According to DFT-HSE06, Rb2CrCl4 [I4/mmm] has a calculated Eg^dir of 1.95 eV.
According to r2SCAN+U, Ag2CoF7 [P-1] has a calculated Eg^dir of 0.57 eV.
In experiments on CoSbS (pararammelsbergite type, Pbca), the band gap is 0.5 eV (thermal gap, from data above 600 K, resistivity vs temperature). According to DFT-HSE06, CoSbS [P213] has a calculated Eg^dir of 1.58 eV.
Experiment gives Ba2CaTeO6 (Fm-3m) a density of 6.04 g/cm³ (perovskite-type, X-ray density). At the DFT-HSE06 level, Ba2CaTeO6 [Fm-3m] shows a calculated Eg^dir of 5.36 eV, a calculated Eg^SOC of 5.36 eV, a mass density of 6.03 g/cm³ and an energy above the convex hull of competing phases of -76 meV per atom.
As measured, KMgBi (P4/nmm) has a band gap of 0.02 eV (single crystal, 5.2 K, scanning tunnelling spectroscopy). According to HSEsol, KMgBi [P4/nmm] has a calculated Eg^dir of 1.02 eV, a calculated Eg^SOC of 0.41 eV, a mass density of 4.60 g/cm³ and an energy above the convex hull of competing phases of -148 meV per atom.
According to DFT-HSE06, MgAsBr2 [P-3m1] has a calculated Eg^dir of 1.82 eV.
According to DFT-HSE06, LuHTe [Pnma] has a calculated Eg^dir of 2.44 eV.
According to DFT-HSE06, RbLu2OF5 [P3m1] has a calculated Eg^dir of 7.16 eV.
At the r2SCAN+U level, Cs3NiO2(SeO3) [P-1] shows a calculated Eg^dir of 1.86 eV.
According to HSEsol, CsTlSnBr6 [P42/mmc] has a calculated Eg^dir of 2.31 eV and a mass density of 5.22 g/cm³.
At the DFT-PBE level, RbLi2SrH5 [P4/mmm] shows a calculated Eg^dir of 1.70 eV.
According to DFT-HSE06, YNbN2I2 [P2/c] has a calculated Eg^dir of 2.21 eV.
At the r2SCAN+U level, RbLiTiF6 [P-1] (no spin) shows a calculated Eg^dir of 3.91 eV.
According to DFT-HSE06, Sr(N3)2 [Fd-3m] has a calculated Eg^dir of 5.59 eV.
According to DFT-HSE06, Sr3Mn2Sb2Te2 [R3m] has a calculated Eg^dir of 1.99 eV.
According to DFT-HSE06, Li3Lu3C2Cl4 [P-3m1] has a calculated Eg^dir of 1.16 eV.